DFT results

We ran r2SCAN on rhombohedral In2GaAlAs4 (R3m, no. 160) and found that its volume is 25.6 Å³ per atom. When orthorhombic Sn2Pb5Si (Pmm2, no. 25) is calculated with PET-OMat-S (machine-learned potential), the volume is 38.4 Å³ per atom. We ran PBEsol on tetragonal Ti5Mn3 (P4/mmm, no. 123) and found that its volume is 13.7 Å³ per atom. When Al5PSb4 (I-4) (at 1.5 GPa) is calculated with PBEsol, the volume is 26.6 Å³ per atom. We ran PET-MAD-S 1.6 (machine-learned potential) on Mg6Pd8SbAs (P2/m) (-0.5% biaxial strain in the (001) plane) and found that its volume is 15.9 Å³ per atom. When chlorothiazide form I (C7H6ClN3O4S2) (+1.5% biaxial strain in the (001) plane) is calculated with rVV10, the volume is 11.5 Å³ per atom. In the lab, unstrained C7H6ClN3O4S2 (P1) shows a volume of 11.34 Å³/atom (130 K, diffraction). We ran MACE-MPA-0 (machine-learned potential) on rutile-type ruthenia (-3% biaxial strain in the (001) plane) and found that its volume is 10.6 Å³ per atom. Experimentally, unstrained RuO2 (P42/mnm) has a volume of 10.45 Å³/atom (diffraction). We ran HSE06 on rhombohedral USn (R-3m, no. 166) (remark: doubtful: it relaxed to a cell whose proportions differ from the given one's by over 8%) and found that its volume is 25.8 Å³ per atom. We ran SevenNet-0 (machine-learned potential) on orthorhombic KNaTa2O6 (Amm2, no. 38) (+1.5% biaxial strain in the (100) plane) and found that its volume is 13.2 Å³ per atom. When Fe2Al3 (I4/mmm) is calculated with r2SCAN, the volume is 12.1 Å³ per atom. We ran r2SCAN on tetragonal WIrNi2 (I4/mmm, no. 139) and found that its volume is 12.7 Å³ per atom. We ran GFN1-xTB (tight binding) on MgPb3Se2Te2 (Cmmm) and found that its volume is 26.3 Å³ per atom. When tetragonal Fe2Co5Zn (I4/mmm, no. 139) is calculated with r2SCAN, the volume is 11.4 Å³ per atom. We ran HSE06 on orthorhombic YZrNO2 (I2_12_12_1, no. 24) (at 4 GPa) and found that its volume is 12.9 Å³ per atom. We ran GAM on tetragonal NaPrRuH6 (P4/nmm, no. 129) and found that its volume is 11.8 Å³ per atom. We ran HSE06 on hexagonal YPd2Zn3 (P6/mmm, no. 191) and found that its volume is 17.3 Å³ per atom. When trigonal TlNiScF6 (P312, no. 149) is calculated with r2SCAN, the volume is 16.8 Å³ per atom. We ran r2SCAN on TaMoNiAl9 (R3) (at 10 GPa) and found that its volume is 14.1 Å³ per atom. When rhombohedral Y2Zn17 (R-3m, no. 166) is calculated with MACE-MPA-0 (machine-learned potential), the volume is 16.0 Å³ per atom. In the lab, it shows a volume of 16.07 Å³/atom (diffraction). When orthorhombic WTi2IrO8 (Cmm2, no. 35) is calculated with PBEsol, the volume is 10.7 Å³ per atom. When rhombohedral CaYB2S6 (R-3, no. 148) is calculated with PBEsol, the volume is 22.2 Å³ per atom. When orthorhombic AuCuSe (Cmcm, no. 63) is calculated with PBEsol, the volume is 19.4 Å³ per atom. When orthorhombic Sr3GeO (Pnma, no. 62) (+2.4% uniaxial strain along [010]) is calculated with r2SCAN, the volume is 26.3 Å³ per atom. In experiments on unstrained Sr3GeO (Pnma), the volume is 25.73 Å³/atom (diffraction). We ran MACE-MPA-0+D3(BJ) (machine-learned potential) on orthorhombic elemental antimony (Sb) (Imma, no. 74) and found that its volume is 29.8 Å³ per atom. Measurements on Sb (R-3m) find a volume of 30.21 Å³/atom (299 K, diffraction). We ran OFR2 on rhombohedral Rb2CaSe2O8 (R-3m, no. 166) and found that its volume is 15.4 Å³ per atom. We ran SCAN on gamma-molybdenum monocarbide and found that its volume is 10.3 Å³ per atom. When rhombohedral Pb7S3Se3Te (R3m, no. 160) (+2% biaxial strain in the (0001) plane) is calculated with SevenNet-0 (machine-learned potential), the volume is 30.0 Å³ per atom. We ran MACE-MPA-0 (machine-learned potential) on Mo2Nb2CN (P3m1) and found that its volume is 13.1 Å³ per atom. We ran HSE06 on monoclinic BeAg2SiS4 (C2, no. 5) (I-4 order) and found that its volume is 19.2 Å³ per atom. We ran PET-MAD-S 1.6 (machine-learned potential) on InAl2C (P63/mmc) (at 6 GPa) and found that its volume is 13.9 Å³ per atom. We ran PET-OMat-S (machine-learned potential) on cubic BaCuTiH6 (F-43m, no. 216) (-0.5% uniaxial strain along [111]) and found that its volume is 12.7 Å³ per atom. When cubic Ti3Sn (Pm-3m, no. 221) (+1.6% biaxial strain in the (001) plane) is calculated with SevenNet-0 (machine-learned potential), the volume is 18.2 Å³ per atom.